Q: What does HSE06 give for La3ScBiSb3 (Amm2, no. 38)?
A: The calculated bandgap energy is 0.0 eV.

Task: estimate the SCAN0 result for In3AlSb4 (Amm2, no. 38).
Answer: calculated bandgap energy 1.4 eV

Q: What does rVV10 give for Mo2Re2S7Se (P3m1, no. 156) (at 1 GPa)?
A: The calculated bandgap energy is 0.0 eV.

Task: estimate the mTASK result for HfZrMoTiO8 (P222, no. 16) (+1.6% uniaxial strain along [010]).
Answer: calculated bandgap energy 1.0 eV

Q: What does HSE06+D3 give for C10H15N3O8 (P1, no. 1)?
A: The calculated bandgap energy is 5.9 eV.

Q: What does LDA give for SrHfN2O8 (P-3, no. 147)?
A: The calculated bandgap energy is 3.7 eV.

Q: What does LDA give for RePtSe2Te2 (P-3m1)?
A: The calculated bandgap energy is 0.0 eV.

Task: estimate the BLYP result for ZrVNi2Si4 (P4mm).
Answer: calculated bandgap energy 0.0 eV

Task: estimate the optB88-vdW result for Mg2HfZrIr2Ga2 (P-4m2, no. 115).
Answer: calculated bandgap energy 0.0 eV

Task: estimate the HSE06 result for SrCuMnGe2 (C2, no. 5) (remark: not the ground state).
Answer: calculated bandgap energy 0.0 eV

Task: estimate the rVV10 result for RnF3 (P21/c, no. 14).
Answer: calculated bandgap energy 2.4 eV

Task: estimate the rVV10 result for FeNb2S6 (Cm) (Cm order with 56% unlike pairs).
Answer: calculated bandgap energy 0.0 eV

Q: What does r2SCAN give for Ag2CuAl2 (C2/m)?
A: The calculated bandgap energy is 0.0 eV.

Q: What does EV93 give for Mg2Zn4S5Te (P3)?
A: The calculated bandgap energy is 2.9 eV.

Task: estimate the LDA result for Ag2CuSbSe4 (Pmm2, no. 25).
Answer: calculated bandgap energy 0.0 eV

Task: estimate the HSE06 result for tetragonal zircon BiVO4 (I41/amd) (+1.6% biaxial strain in the (100) plane).
Answer: calculated bandgap energy 3.9 eV

Task: estimate the TPSS result for CuVO3 (Im-3, no. 204).
Answer: calculated bandgap energy 0.0 eV

Task: estimate the HSE06+D3 result for 3R-GaSe.
Answer: calculated bandgap energy 1.9 eV
Experimentally, GaSe (R3m) has a band gap of 2.01 eV (295 K, photoluminescence peak).

Q: What does HSEsol give for Fe7Ga (I4/mmm, no. 139)?
A: The calculated bandgap energy is 0.0 eV.

Task: estimate the vdW-DF-cx result for SrCdYTaO6 (F-43m).
Answer: calculated bandgap energy 2.1 eV

Q: What does r2SCAN give for Ta5Cr4 (I4/mmm, no. 139) (-1% biaxial strain in the (110) plane)?
A: The calculated bandgap energy is 0.0 eV.

Task: estimate the evGW@r2SCAN result for Sn4PtS10 (C2/m, no. 12).
Answer: calculated bandgap energy 2.5 eV

Task: estimate the HSE06 result for Ca2In (I4/mmm, no. 139).
Answer: calculated bandgap energy 0.0 eV

Task: estimate the r2SCAN result for OsCl2F6 (R-3).
Answer: calculated bandgap energy 0.0 eV

Q: What does LDA give for RuO4 (C2/c, no. 15) (-1.5% uniaxial strain along [100])?
A: The calculated bandgap energy is 2.3 eV.

Q: What does HSE06 give for Hf2Co6C (Fm-3m, no. 225) (spins ferromagnetic)?
A: The calculated bandgap energy is 0.0 eV.

Task: estimate the M06 result for GaAl3PAs3 (P3m1, no. 156).
Answer: calculated bandgap energy 2.8 eV

Q: What does PBEsol give for LiCa2AgCl6 (R3)?
A: The calculated bandgap energy is 3.6 eV.

Task: estimate the r2SCAN+SOC result for Ta5Pb (Cmmm, no. 65).
Answer: calculated bandgap energy 0.0 eV

Q: What does r2SCAN+rVV10 give for CdSe (Cmcm)?
A: The calculated bandgap energy is 0.3 eV.
When CdSe (hexagonal, P63mc) is measured, the band gap is 1.7 eV.

Q: What does r2SCAN give for SrCaLa2Ag2Se6 (Pm, no. 6) (on the lattice of SrCaLa2Ag2Te6)?
A: The calculated bandgap energy is 1.7 eV.

Q: What does DD-r2SCANH give for Ga2SbP (Pmc21, no. 26) (on the lattice of Ga2AsP)?
A: The calculated bandgap energy is 1.0 eV.